Simulation summary

We ran r2SCAN on Sr₂NbSnO₆ (#123) and found that its lattice constant a is 5.750 Å, its lattice constant c is 4.052 Å, its density is 5.985 g/cm³ and its mean distance to the nearest neighbour is 2.197 Å.
We ran PBEsol on PtNi₃GeSi₃ (#6) and found that its lattice constant a is 5.268 Å, its lattice constant b is 3.433 Å, its lattice constant c is 5.731 Å, its density is 8.460 g/cm³, its mean distance to the nearest neighbour is 2.318 Å and its β of the conventional cell is 90.36 °.
We ran PBE on BaZrNi₈Sn₂ (#65) (-2.25% uniaxial strain parallel to [100]) and found that its lattice constant a is 4.995 Å, its lattice constant b is 9.021 Å, its lattice constant c is 8.383 Å, its density is 8.226 g/cm³, its mean distance to the nearest neighbour is 2.551 Å and its shortest distance from Zr to its first shell of neighbours is 2.777 Å.
We ran PBE on gamma′-Fe4C (Pm-3m) (spins ferromagnetic) and found that its lattice constant a is 3.780 Å, its density is 7.238 g/cm³ and its mean distance to the nearest neighbour is 2.046 Å.
When NiAs-type MoN (#194) (-2.4% uniaxial strain parallel to [0001]) is calculated with PBE, the lattice constant a is 2.877 Å, the lattice constant c is 5.537 Å, the density is 9.198 g/cm³, the mean distance to the nearest neighbour is 2.162 Å, the shortest distance from Mo to its first shell of neighbours is 2.162 Å and the longest distance from Mo to its first shell of neighbours is 2.162 Å. Experiment gives unstrained MoN (hexagonal) a density of 9.18 g/cm³ (theoretical (full) density).
When ordered Sc₀.₅Al₀.₅N (#12) (ε_biax = -0.8% in the (010) plane) is calculated with PBE, the lattice constant a is 15.72 Å, the lattice constant b is 3.061 Å, the lattice constant c is 5.276 Å, the density is 4.148 g/cm³, the mean distance to the nearest neighbour is 2.113 Å and the shortest distance from N to its first shell of neighbours is 2.058 Å.
We ran PBEsol on LaKO₂ (#194) (P = 1.5 GPa) and found that its lattice constant a is 3.718 Å, its lattice constant c is 14.21 Å, its density is 4.098 g/cm³, its mean distance to the nearest neighbour is 2.424 Å, its shortest distance from La to its first shell of neighbours is 2.426 Å and its longest distance from La to its first shell of neighbours is 2.426 Å. When LaKO2 (α-NaFeO2 type, R-3m) at ambient pressure is measured, the density is 4.68 g/cm³ (powder, directly measured, not X-ray density).
We ran r2SCAN on hcp Rh (#194) and found that its lattice constant a is 2.707 Å, its lattice constant c is 4.354 Å, its density is 12.37 g/cm³, its mean distance to the nearest neighbour is 2.680 Å, its shortest distance from Rh to its first shell of neighbours is 2.680 Å and its longest distance from Rh to its first shell of neighbours is 2.707 Å. In the lab, Rh (fcc, Fm-3m) shows a density of 12.4 g/cm³ (293 K).
When HfZr4N5 (I4/m) is calculated with r2SCAN, the lattice constant a is 7.230 Å, the lattice constant c is 4.575 Å, the density is 8.519 g/cm³ and the mean distance to the nearest neighbour is 2.261 Å.
When BiAlO₃ (#160) (ε_biax = +0.5% in the (0001) plane) is calculated with PBEsol, the lattice constant a is 5.382 Å, the lattice constant c is 6.693 Å, the density is 8.425 g/cm³, the mean distance to the nearest neighbour is 1.948 Å, the shortest distance from Bi to its first shell of neighbours is 2.271 Å and the longest distance from Bi to its first shell of neighbours is 2.271 Å. Experimentally, unstrained BiAlO3 (perovskite, R3c) has a density of 8.201 g/cm³ (from unit-cell volume).
We ran PBEsol on Au₃Cu₅Sn₈ (#6) and found that its lattice constant a is 7.257 Å, its lattice constant b is 4.214 Å, its lattice constant c is 10.39 Å, its density is 9.714 g/cm³, its mean distance to the nearest neighbour is 2.609 Å and its β of the conventional cell is 90.08 °.
We ran PBE on HfSiO₄ (#216) (ε_biax = +1% in the (111) plane) and found that its lattice constant a is 8.267 Å, its density is 3.182 g/cm³, its mean distance to the nearest neighbour is 1.686 Å, its shortest distance from O to its first shell of neighbours is 1.636 Å, its longest distance from O to its first shell of neighbours is 1.638 Å and its strain normal to the (111) plane is -1.207 %. In the lab, unstrained HfSiO4 (zircon type (hafnon), I41/amd) shows a density of 6.97 g/cm³ (synthetic).
When SnSi5C2Ge4 (Cm) (+2.4% uniaxial strain along [100]) is calculated with PBE, the lattice constant a is 16.75 Å, the lattice constant b is 3.718 Å, the lattice constant c is 7.495 Å, the density is 4.196 g/cm³, the mean distance to the nearest neighbour is 2.156 Å and the shortest distance from C to its first shell of neighbours is 1.918 Å.
We ran PBEsol on Ga₅AlAs₆ (#8) (-0.8% uniaxial strain parallel to [001]) and found that its lattice constant a is 20.87 Å, its lattice constant b is 4.039 Å, its lattice constant c is 6.907 Å, its density is 4.980 g/cm³, its mean distance to the nearest neighbour is 2.455 Å and its shortest distance from As to its first shell of neighbours is 2.452 Å.
When MgZn₂O₃ (#119) is calculated with PBEsol, the lattice constant a is 3.242 Å, the lattice constant c is 13.53 Å, the density is 4.744 g/cm³ and the mean distance to the nearest neighbour is 1.972 Å.
We ran PBEsol on CuIn₂ (#38) (P = 1.5 GPa) and found that its lattice constant a is 4.205 Å, its lattice constant b is 3.021 Å, its lattice constant c is 19.61 Å, its density is 7.816 g/cm³ and its mean distance to the nearest neighbour is 2.719 Å.
When HfCoGe (#62) is calculated with PBE, the lattice constant a is 6.486 Å, the lattice constant b is 3.917 Å and the lattice constant c is 7.200 Å.
When RbDyPdO₃ (#44) is calculated with PBEsol, the lattice constant a is 3.517 Å, the lattice constant b is 3.986 Å, the lattice constant c is 12.41 Å, the density is 7.679 g/cm³ and the mean distance to the nearest neighbour is 2.128 Å.
When ordered Cd₀.₂Zn₀.₈S (#156) (ε_biax = -1% in the (0001) plane) is calculated with r2SCAN, the lattice constant a is 3.823 Å, the lattice constant c is 32.18 Å, the density is 4.355 g/cm³, the mean distance to the nearest neighbour is 2.343 Å, the shortest distance from S to its first shell of neighbours is 2.318 Å and the longest distance from S to its first shell of neighbours is 2.525 Å.
When 3R-MoSe₂ (ε_biax = -1% in the (0001) plane) is calculated with PBE+D3(BJ), the lattice constant a is 3.251 Å, the lattice constant c is 19.10 Å, the density is 7.235 g/cm³, the mean distance to the nearest neighbour is 2.522 Å, the shortest distance from Se to its first shell of neighbours is 2.521 Å and the longest distance from Se to its first shell of neighbours is 2.523 Å. Experiment gives unstrained MoSe2 (2H, P63/mmc) a density of 6.9 g/cm³. Experiment gives unstrained MoSe2 (3-layer polytype, R3m) a = 3.292, c = 19.392 Å (powder).
When tetragonal Ruddlesden-Popper Sr₃Hf₂O₇ (-1% uniaxial strain parallel to [110]) is calculated with PBEsol, the lattice constant a is 4.074 Å, the lattice constant c is 20.81 Å, the density is 7.035 g/cm³, the mean distance to the nearest neighbour is 2.172 Å, the shortest distance from Hf to its first shell of neighbours is 2.038 Å and the longest distance from Hf to its first shell of neighbours is 2.073 Å.
We ran PBE+D3(BJ) on In4Te2SeS (P3m1) (P3m1 order with 0% unlike pairs) and found that its lattice constant a is 4.148 Å, its lattice constant c is 16.88 Å, its density is 5.449 g/cm³ and its mean distance to the nearest neighbour is 2.726 Å.
We ran PBE on Mn2SeTe (P-6m2) (+1% biaxial strain in the (11-20) plane) and found that its lattice constant a is 3.942 Å, its lattice constant c is 6.402 Å, its density is 6.157 g/cm³, its mean distance to the nearest neighbour is 2.734 Å, its shortest distance from Te to its first shell of neighbours is 2.836 Å and its longest distance from Te to its first shell of neighbours is 2.850 Å.
When NiPt (#166) (ferromagnetic configuration) is calculated with PBEsol, the lattice constant a is 2.670 Å, the lattice constant c is 25.34 Å, the density is 16.16 g/cm³ and the mean distance to the nearest neighbour is 2.505 Å.
We ran PBE on rhombohedral Al₄C₃ (#166) (ε_biax = +1.6% in the (0001) plane) and found that its lattice constant a is 3.408 Å, its lattice constant c is 25.00 Å, its density is 2.852 g/cm³, its mean distance to the nearest neighbour is 1.986 Å, its shortest distance from C to its first shell of neighbours is 1.927 Å and its longest distance from C to its first shell of neighbours is 2.205 Å. In experiments on unstrained Al4C3 (9R, R-3m), a = 3.33, c = 24.89 Å (X-ray diffraction). In experiments on unstrained Al4C3 (R-3m), the density is 2.99 g/cm³ (specific gravity).
We ran r2SCAN on Cs2SnBr3I3 (R3m) (+1% biaxial strain in the (11-20) plane) and found that its lattice constant a is 8.218 Å, its lattice constant c is 19.85 Å, its density is 4.345 g/cm³, its mean distance to the nearest neighbour is 3.028 Å, its shortest distance from Br to its first shell of neighbours is 2.641 Å and its longest distance from Br to its first shell of neighbours is 2.644 Å.
When Ti8Si5Ge3 (Cm) is calculated with PBE, the lattice constant a is 9.964 Å, the lattice constant b is 7.828 Å, the lattice constant c is 6.667 Å, the density is 4.963 g/cm³, the mean distance to the nearest neighbour is 2.536 Å and the β of the conventional cell is 107.5 °.
When GaIn₂As₃ (#63) (P = 1 GPa) is calculated with PBEsol, the lattice constant a is 4.312 Å, the lattice constant b is 24.57 Å, the lattice constant c is 5.647 Å, the density is 5.821 g/cm³, the mean distance to the nearest neighbour is 2.568 Å and the shortest distance from In to its first shell of neighbours is 2.664 Å.
We ran PBEsol on SrRuO₃ (#63) (P = 5 GPa) and found that its lattice constant a is 3.188 Å, its lattice constant b is 9.845 Å, its lattice constant c is 7.357 Å, its density is 6.808 g/cm³, its mean distance to the nearest neighbour is 2.074 Å and its shortest distance from O to its first shell of neighbours is 1.923 Å. When SrRuO3 (orthorhombic, Pnma) at ambient pressure is measured, the density is 6.484 g/cm³.
When YSc₂N₃ (#164) (-1% uniaxial strain parallel to [0001]) is calculated with PBE, the lattice constant a is 3.297 Å, the lattice constant c is 7.971 Å, the density is 4.888 g/cm³, the mean distance to the nearest neighbour is 2.306 Å, the shortest distance from Y to its first shell of neighbours is 2.383 Å and the longest distance from Y to its first shell of neighbours is 2.383 Å.
We ran PBE on zinc-blende Sn₀.₅Ge₀.₅ (P = 4.5 GPa) and found that its lattice constant a is 6.047 Å, its density is 5.748 g/cm³, its mean distance to the nearest neighbour is 2.618 Å and its shortest distance from Sn to another atom is 2.618 Å.
When YSc4Al2N7 (I4mm) is calculated with PBE, the lattice constant a is 3.197 Å, the lattice constant c is 31.17 Å, the density is 4.386 g/cm³ and the mean distance to the nearest neighbour is 2.110 Å.